We ran r²SCAN+U+rVV10 fit to orders, mean field on Rb4Fe3Cl12 in R-3m and found that its MFA antiferromagnetic transition temperature T_N by energy-mapping analysis is 266 K. When Mn2MoO5 in I41/amd (transition: Néel) is calculated with r²SCAN+U fit to orders, the MFA antiferromagnetic transition temperature T_N by energy-mapping analysis is 81 K, the Curie-Weiss temperature from energy mapping is -195 K, the width of the magnon spectrum from mapping the energies of magnetic orders onto a spin model is 14 meV and the spin-wave speed c from a spin model fitted to the energies of magnetic orderings is 6.9 km/s. We ran r²SCAN+rVV10 fit to orders on MgMn$_{3}$Te$_{4}$ (magnesium manganese telluride) in Fdd2 (transition: Néel) and found that its MFA antiferromagnetic transition temperature T_N by energy-mapping analysis is 418 K, its Curie-Weiss temperature from energy mapping is -559 K, its width of the magnon spectrum from mapping the energies of magnetic orders onto a spin model is 50 meV and its spin-wave speed c from a spin model fitted to the energies of magnetic orderings is 23.4 km/s. When Gd$_{2}$LuAlS$_{6}$ (gadolinium lutetium aluminum sulfide) in P2$_{1}$/c (transition: Néel) is calculated with r²SCAN fit to orders, mean field, the MFA antiferromagnetic transition temperature T_N by energy-mapping analysis is 3 K. When KNiF$_{4}$ (potassium nickel fluoride) in Cmcm (transition: Néel) is calculated with r²SCAN+U fit to orders, mean field, the MFA antiferromagnetic transition temperature T_N by energy-mapping analysis is 276 K. When MnTeO$_{3}$ in P6$_{3}$mc (transition: Néel) is calculated with r²SCAN+U fit to orders, the MFA antiferromagnetic transition temperature T_N by energy-mapping analysis is 145 K, the Curie-Weiss temperature from energy mapping is -169 K, the width of the magnon spectrum from mapping the energies of magnetic orders onto a spin model is 16 meV and the spin-wave speed c from a spin model fitted to the energies of magnetic orderings is 6.7 km/s. Measurements on MnTeO3 (orthorhombic high-pressure form, MnSeO3 type, Pnma) find a Curie-Weiss temperature of -130 K. We ran r²SCAN+U fit to orders, mean field on MnO (manganese oxide) in Cmc2$_{1}$ (transition: Néel) and found that its MFA antiferromagnetic transition temperature T_N by energy-mapping analysis is 566 K. When Li$_{3}$RuO$_{4}$ (lithium ruthenium oxide) in I$\bar{4}$3m (transition: Néel) is calculated with r²SCAN fit to orders, the MFA antiferromagnetic transition temperature T_N by energy-mapping analysis is 34 K, the Curie-Weiss temperature from energy mapping is -107 K and the width of the magnon spectrum from mapping the energies of magnetic orders onto a spin model is 8 meV. Experiment gives Li3RuO4 (P2/c) a highest magnon energy of 8.5 meV (at 5 K, by inelastic neutron scattering, on a powder). We ran r²SCAN fit to orders on Sr$_{2}$GeTcO$_{6}$ in P2/c (transition: Néel) and found that its MFA antiferromagnetic transition temperature T_N by energy-mapping analysis is 1315 K, its Curie-Weiss temperature from energy mapping is -1622 K, its width of the magnon spectrum from mapping the energies of magnetic orders onto a spin model is 253 meV and its spin-wave speed c from a spin model fitted to the energies of magnetic orderings is 94.2 km/s. We ran r²SCAN+U fit to orders on Fe(SO$_{4}$)F in C2/c (transition: Néel) and found that its MFA antiferromagnetic transition temperature T_N by energy-mapping analysis is 229 K, its Curie-Weiss temperature from energy mapping is -258 K, its width of the magnon spectrum from mapping the energies of magnetic orders onto a spin model is 25 meV and its spin-wave speed c from a spin model fitted to the energies of magnetic orderings is 12.3 km/s. In the lab, Fe(SO4)F (C2/c) shows a Curie-Weiss temperature of -194 K (fitted from 200 to 300 K, from the magnetic susceptibility, on a powder). We ran r²SCAN+U+rVV10 fit to orders, mean field on Fe$_{2}$OBr$_{4}$ in C2/m (transition: Néel) and found that its MFA antiferromagnetic transition temperature T_N by energy-mapping analysis is 950 K. When NaFe2VS4 in Cm (transition: Néel) is calculated with r²SCAN+rVV10 fit to orders, mean field, the MFA antiferromagnetic transition temperature T_N by energy-mapping analysis is 299 K. When BaSrCrF6 in Pmmm (transition: Néel) is calculated with r²SCAN+U fit to orders, mean field, the MFA antiferromagnetic transition temperature T_N by energy-mapping analysis is 128 K. When MoF$_{3}$ (molybdenum fluoride) in Pm$\bar{3}$m (transition: Néel) is calculated with r²SCAN+U fit to orders, mean field, the MFA antiferromagnetic transition temperature T_N by energy-mapping analysis is 355 K. We ran r²SCAN+U+rVV10 fit to orders, mean field on MgNiO$_{2}$ (magnesium nickel oxide) in P4/mmm and found that its MFA antiferromagnetic transition temperature T_N by energy-mapping analysis is 501 K. When Ba$_{4}$Zn$_{2}$Fe$_{2}$O$_{9}$ (barium zinc iron oxide) in C2 (transition: Néel) is calculated with r²SCAN fit to orders, mean field, the MFA antiferromagnetic transition temperature T_N by energy-mapping analysis is 908 K. We ran r²SCAN+U fit to orders on FeF$_{4}$ (iron fluoride) in P2$_{1}$/c (transition: Néel) and found that its MFA antiferromagnetic transition temperature T_N by energy-mapping analysis is 72 K, its Curie-Weiss temperature from energy mapping is -106 K, its width of the magnon spectrum from mapping the energies of magnetic orders onto a spin model is 9 meV and its spin-wave speed c from a spin model fitted to the energies of magnetic orderings is 2.9 km/s. We ran r²SCAN+U fit to orders on BiCoF$_{6}$ (bismuth cobalt fluoride) in P4$_{2}$/mcm (transition: Néel) and found that its MFA antiferromagnetic transition temperature T_N by energy-mapping analysis is 54 K, its Curie-Weiss temperature from energy mapping is -72 K, its width of the magnon spectrum from mapping the energies of magnetic orders onto a spin model is 8 meV and its spin-wave speed c from a spin model fitted to the energies of magnetic orderings is 6.1 km/s. When WMoF6 in P4/mmm (transition: Néel) is calculated with r²SCAN+U fit to orders, mean field, the MFA antiferromagnetic transition temperature T_N by energy-mapping analysis is 410 K. When Rb$_{2}$HgPdF$_{6}$ (rubidium mercury palladium fluoride) in P2$_{1}$/c (transition: Néel) is calculated with r²SCAN fit to orders, mean field, the MFA antiferromagnetic transition temperature T_N by energy-mapping analysis is 130 K. We ran r²SCAN+U+rVV10 fit to orders on Mn$_{2}$FeCl$_{6}$ (manganese iron chloride) in Pnnm (transition: Néel) and found that its MFA antiferromagnetic transition temperature T_N by energy-mapping analysis is 138 K, its Curie-Weiss temperature from energy mapping is -138 K, its width of the magnon spectrum from mapping the energies of magnetic orders onto a spin model is 18 meV and its spin-wave speed c from a spin model fitted to the energies of magnetic orderings is 6.4 km/s. We ran r²SCAN+U fit to orders, mean field on CsFeO2 in P212121 (transition: Néel) and found that its MFA antiferromagnetic transition temperature T_N by energy-mapping analysis is 1385 K. We ran r²SCAN+U+rVV10 fit to orders, mean field on CaMn$_{2}$O$_{4}$ (calcium manganese oxide) in Cmcm (transition: Néel) and found that its MFA antiferromagnetic transition temperature T_N by energy-mapping analysis is 241 K. We ran r²SCAN+U fit to orders on NiFeOF$_{3}$ in Pmn2$_{1}$ (transition: Néel) and found that its MFA antiferromagnetic transition temperature T_N by energy-mapping analysis is 622 K, its Curie-Weiss temperature from energy mapping is -967 K, its width of the magnon spectrum from mapping the energies of magnetic orders onto a spin model is 97 meV and its spin-wave speed c from a spin model fitted to the energies of magnetic orderings is 19.7 km/s. We ran r²SCAN+U fit to orders on CsCoO2 in Pna21 (transition: Néel) and found that its MFA antiferromagnetic transition temperature T_N by energy-mapping analysis is 1112 K, its Curie-Weiss temperature from energy mapping is -1198 K, its width of the magnon spectrum from mapping the energies of magnetic orders onto a spin model is 142 meV and its spin-wave speed c from a spin model fitted to the energies of magnetic orderings is 45.4 km/s. When RaBaFe4O8 in P312 (transition: Néel) is calculated with r²SCAN+U fit to orders, mean field, the MFA antiferromagnetic transition temperature T_N by energy-mapping analysis is 1388 K. When perovskite NaMnF$_{3}$ (transition: Néel) is calculated with r²SCAN+U fit to orders, mean field, the MFA antiferromagnetic transition temperature T_N by energy-mapping analysis is 87 K. We ran r²SCAN+U fit to orders on MnFeF6 in C2/c (transition: Néel) and found that its MFA antiferromagnetic transition temperature T_N by energy-mapping analysis is 246 K and its Curie-Weiss temperature from energy mapping is -182 K. When AlV$_{2}$S$_{4}$ (aluminum vanadium sulfide) in I4$_{1}$md (transition: Néel) is calculated with r²SCAN fit to orders, mean field, the MFA antiferromagnetic transition temperature T_N by energy-mapping analysis is 503 K. When KCoO$_{2}$ (potassium cobalt oxide) in I$\bar{4}$2d is calculated with r²SCAN+U+rVV10 fit to orders, mean field, the MFA antiferromagnetic transition temperature T_N by energy-mapping analysis is 1151 K. We ran r²SCAN+U fit to orders on NiFeO(PO$_{4}$) in C2/c (transition: Néel) and found that its MFA antiferromagnetic transition temperature T_N by energy-mapping analysis is 361 K, its Curie-Weiss temperature from energy mapping is -313 K, its width of the magnon spectrum from mapping the energies of magnetic orders onto a spin model is 52 meV and its spin-wave speed c from a spin model fitted to the energies of magnetic orderings is 17.5 km/s. When TlNiCl$_{3}$ (thallium nickel chloride) in Pm$\bar{3}$m (transition: Néel) is calculated with r²SCAN+U+rVV10 fit to orders, the MFA antiferromagnetic transition temperature T_N by energy-mapping analysis is 525 K, the Curie-Weiss temperature from energy mapping is -627 K, the width of the magnon spectrum from mapping the energies of magnetic orders onto a spin model is 136 meV and the spin-wave speed c from a spin model fitted to the energies of magnetic orderings is 56.9 km/s.